Simulation summary

AgLaSrY (space group P4mm, tetragonal) by PET-OMat-S (machine-learned potential) -> lowest optical-branch frequency at the BZ center (negative for an imaginary mode) 60.26 cm-1
N2SiZn (space group R-3m, rhombohedral), +1.6% strain applied along the [0001] axis by PBEsol+D3(BJ) -> calculated E_g 2.41 eV
FTeY (space group P63mc, hexagonal) by DFT-r2SCAN -> mass density 5.385 g/cm³, ⟨d_NN⟩ 2.622 Å, a 4.102 Å, unit-cell edge length c 9.965 Å, average Te-site bond length (10 nearest neighbors) 3.282 Å
BiI2LuO2 (space group P4mm, tetragonal) by rVV10 -> elastic stiffness c13 16.76 GPa, elastic stiffness c33 36.04 GPa, elastic stiffness c44 11.97 GPa, Hill-averaged Poisson ratio 0.260
ordered SrS0.5Se0.5 (space group P4/mmm, tetragonal) by DFT-r2SCAN -> a 4.357 Å, unit-cell edge length c 6.163 Å, mass density 4.062 g/cm³, ⟨d_NN⟩ 3.081 Å
AgAuCuTe4V (space group P222, orthorhombic) by DFT-PBEsol (remark: doubtful) -> static ε_r 13.1
ordered Nb2In0.5Al0.5C (space group P-6m2, hexagonal) by DFT-r2SCAN -> atomic volume 15.2 A^3/atom
Ruddlesden-Popper Ba2O4Sn, +1% [001] uniaxial strain, lateral dimensions fixed by DFT-PBEsol -> calculated E_g 2.68 eV
Pb2S2SnTe (space group P-3m1, trigonal) by DFT-r2SCAN -> atomic volume 28.4 A^3/atom
AlGeTe3 (space group P-31m, trigonal) by r²SCAN+rVV10+SOC (remark: doubtful) -> conduction-band effective mass 0.44 m_e
Ba2LuPO6 (space group Fm-3m), +0.8% biaxial strain in the (001) plane by r²SCAN+rVV10+SOC -> atomic volume 12.6 A^3/atom
BiCaNa (space group F-43m, cubic) by DFT (LDA) -> formation enthalpy -0.72 eV atom⁻¹
NbZr2 (space group I4/mmm, tetragonal) by DFT-r2SCAN -> atomic volume 21.3 A^3/atom
GaScSe3TeZn (space group P1, triclinic), keeping the ZnAlGaSe3Te lattice by DFT-PBEsol -> static ε_r 11.7
Au2InSb (space group Pm, monoclinic), -1.5% strain applied along the [010] axis by r²SCAN+SOC -> atomic volume 21.8 A^3/atom
Cd2CuGaSe4 (space group I-4, tetragonal), (110) biaxial strain, ε = -2.4% by DD-r²SCANH -> calculated direct gap E_g,dir 1.260 eV
Mg3N2 (space group R-3c) by LDA (VWN) -> calculated direct gap E_g,dir 1.344 eV; vs experiment: Mg3N2 (anti-bixbyite, Ia-3): band gap = 2.8 eV
Be2Hg2STe3 (space group Pmm2) by DFT-HSE06 -> calculated direct gap E_g,dir 0.965 eV
CuFeSb (space group P4/nmm, tetragonal) by DFT (LDA) -> magnetic moment per atom 0.73 Bohr magnetons per atom; vs experiment: saturation moment per atom = 0.5667 μB (polycrystal, 2 K, SQUID magnetometry)
BaF6V (space group R-3m, rhombohedral) by PBEsol+U+SOC (remark: doubtful) -> hole conductivity effective mass (directional harmonic mean) 5.750 m_e
CdPbSe4Sn2 (space group C2/m, monoclinic), +3% biaxial strain in (010), no Poisson relaxation by DSH+SOC -> calculated E_g 0.58 eV
ISbSe (space group P63mc, hexagonal) by rev-vdW-DF2 -> K_0 22 GPa
NiTa2Ti (space group P4mm, tetragonal) by DFT-PBEsol -> (ρλ)_c 21.45 10⁻¹⁶ Ω m²
ordered In0.5Ga1.5NAs (space group R3m, rhombohedral) by optB86b-vdW -> electronic DOS in a window of about ±0.2 eV centered on the Fermi energy 0.214 states/eV per atom